First-principles data

AM05 gives HgZnTe2 (space group R3m) a lowest optical phonon at the zone centre (negative if imaginary) of 33.65 cm⁻¹.

DFT-PBEsol gives anti-Ruddlesden-Popper Ba4Sb2O (space group I4/mmm, no. 139) a density of 5.484 g/cm³, a mean distance to the nearest neighbour of 2.987 Å, a lattice constant a of 5.205 Å, a lattice constant c of 18.08 Å and a mean distance from the Ba site to its first shell of neighbours of 2.762 Å. When it is measured, a = 5.116, c = 17.946 Å (diffraction).